double perovskite CaO₆Sr₂Te
functional: r2SCAN
calculated bandgap: 4.3 eV
experimental value: band gap 3.75 eV (monoclinic double perovskite, ceramic, UV-vis diffuse reflectance)

Bi₄O₅S (space group Pmn2₁)
functional: r²SCAN+rVV10
calculated bandgap: 0.0 eV

In2AlBr6 (space group P-4)
functional: HSE06
calculated bandgap: 3.1 eV

B₂BiLuO₆ (space group R-3)
functional: HSE06
calculated bandgap: 5.2 eV

rhombohedral cuprous ferrite
functional: r²SCAN+U
calculated bandgap: 0.9 eV
experimental value: band gap 1.5 eV (p-type)

ScAl(BO3)2 (space group R-3)
functional: DD-r²SCANH
calculated bandgap: 8.2 eV

ZrVP (space group Pnma)
functional: PBEsol
calculated bandgap: 0.0 eV

praseodymium hexaboride (space group Pm-3m)
functional: PBE
remark: 4f levels left out
calculated bandgap: 0.0 eV

silver metavanadate (space group C2/m)
functional: PBE
calculated bandgap: 2.5 eV

Be₂PtS₃ (space group P4₂/mmc)
functional: HSEsol
calculated bandgap: 2.5 eV

RbSe₂Tl (space group I4/mcm)
functional: HSE06
calculated bandgap: 1.9 eV

FeNi2Si2 (space group P-3m1)
functional: r2SCAN
calculated bandgap: 0.0 eV